Simulation summary

Within HSE06, the (100) surface of BaCaTe4 (space group P4/nbm) (3.4 Å film) is found to have a computed band gap of 1.55 eV. The (10-10) surface of TiRhP (space group P-62m) (16.2 Å film) was studied in HSE06, where its computed band gap equals 0.00 eV. A thin (10$\bar{1}$0)-oriented layer of Au$_{5}$Al (approximately 13 Å in thickness, {11-20}-oriented in the parent hexagonal frame, mercury in place of the outermost gold) was studied in HSE06, where its computed band gap equals 0.00 eV. SrLaPt$_{2}$As$_{2}$ (space group P$\bar{3}$m1) was studied in HSE06, where its computed band gap equals 0.00 eV. Within PBEsol, a ferrous sulfate(100) slab (space group Pmn2$_{1}$) (thickness t = 11.9 Å) (remark: not the ground state; doubtful: the gap is so narrow that the bands may be crossed or inverted) is found to have a computed band gap of 0.10 eV. Within r²SCAN, an In$_{2}$MnZr$_{2}$S$_{6}$(010) slab (space group C2/m) (thickness t = 10.9 Å) (remark: not the ground state) is found to have a computed band gap of 0.96 eV. Within HSE06, a CuNiSbS$_{3}$(001) slab (space group P2$_{1}$2$_{1}$2$_{1}$) (thickness t = 12.1 Å) is found to have a computed band gap of 1.75 eV. V2MnSn2Si4 (space group C2) was studied in r²SCAN, where its computed band gap equals 0.00 eV. Within HISS, the (11-20) surface of InAlO3 (space group R3c) (7.7 Å film) is found to have a computed band gap of 4.31 eV. Within HSE06, a (100) film of Zr2Sn (about 8 Å thick) is found to have a computed band gap of 0.00 eV. Within r²SCAN, the (10-10) surface of YbZnSn (space group P63mc) (4.0 Å film) is found to have a computed band gap of 0.00 eV. As measured, bulk YbZnSn (P63mc) has a band gap of 0 eV (metallic, no gap). a Rb$_{2}$TiCl$_{4}$Br$_{2}$(100) slab (space group I4/mmm) (thickness t = 3.6 Å) was studied in HSE06, where its computed band gap equals 3.30 eV. Within vdW-DF-cx, an Ir$_{5}$Pt(010) slab (space group Cmmm) (thickness t = 17.3 Å) is found to have a computed band gap of 0.00 eV. Within EV93, Zn$_{5}$In$_{2}$Te$_{8}$ (space group I$\bar{4}$m2) is found to have a computed band gap of 1.17 eV. Within BLYP, a RbAgC$_{2}$(110) slab (space group P4/mmm) (thickness t = 18.9 Å) is found to have a computed band gap of 2.59 eV. Within HSE06, Sc$_{2}$ZrN$_{3}$ (space group Immm) is found to have a computed band gap of 0.00 eV.